Crystal	Symmetry	Case	Method	Remark	Result	experiment
Ta9Nb2	C2/m	-	PET-OMAD-S (machine-learned potential)	-	lowest optical phonon at the zone centre (negative if imaginary) 55.82 cm⁻¹	-
Bi2O2ClBr	-	sheet	r2SCAN	-	lowest optical phonon at the zone centre (negative if imaginary) 58.63 cm⁻¹	-
Rb2CaMgBi2	P-4m2	-	PBEsol	-	hole mass (harmonic mean over directions) 0.683 m_e; shear modulus (Hill average) 10.49 GPa; Young's modulus (Hill average) 26.58 GPa; elastic constant C11 39.58 GPa; elastic constant C12 8.31 GPa	-
ordered FeSi0.5Ge0.5	P21	-	PET-OMat-S (machine-learned potential)	-	formation energy -0.3 eV/atom	-
Nb2MoO8	Cmm2	-	PBEsol0	-	calculated smallest direct gap 3.628 eV; median energy of the optical transitions 7.473 eV	-
BaIrGeO6	P312	+2% equibiaxial strain in (0001), other strain components zero	HSE06	doubtful	calculated band gap 1.1 eV	-
FeAg3	Pm-3m	-	r2SCAN+rVV10	not the ground state	formation energy 0.4 eV/atom	-
Cd2Hg5S7	R3m	-	Stillinger-Weber (force field)	-	bulk modulus 66 GPa	-
BaGa2GeO6	R-3	-	SCAN	-	electron effective mass 0.37 m_e	-
TaCo3	R-3m	-	r2SCAN	-	volume 12 Å³/atom	volume 12.21 Å³/atom (diffraction)
zinc-blende SiGe	F-43m	-	r2SCAN0	doubtful: it includes the strain energy of another functional's geometry	energy relative to the P4322 order 3.202 meV/atom	-
ordered Ge2.5Si2.5C2	R3m	under an applied pressure of 2 GPa	r2SCAN	-	lattice constant a 3.418 Å; lattice constant c 62.25 Å; density 4.362 g/cm³; mean distance to the nearest neighbour 2.030 Å; shortest distance from Ge to its first shell of neighbours 1.972 Å; longest distance from Ge to its first shell of neighbours 2.355 Å	-
VIr5	Cmmm	-	MACE-MPA-0 (machine-learned potential)	-	shear modulus (Hill average) 210.8 GPa; Young's modulus (Hill average) 532.4 GPa; Poisson's ratio (Hill average) 0.263; longitudinal speed of sound in a polycrystal 5.778 km/s; transverse speed of sound in a polycrystal 3.277 km/s; elastic Debye temperature 447.3 K	-
C2H6Cl5SeTa	Cmc21	-	rVV10	doubtful	electron effective mass 4.30 m_e	-
BaMg2Au2	I4/mmm	+0.75% uniaxial deformation along [001]	r2SCAN	-	mean transverse strain -0.246 %	-
Mg4CuPdGe2	P-6m2	-1% uniaxial deformation along [1-100]	r2SCAN	-	calculated band gap 0.0 eV	-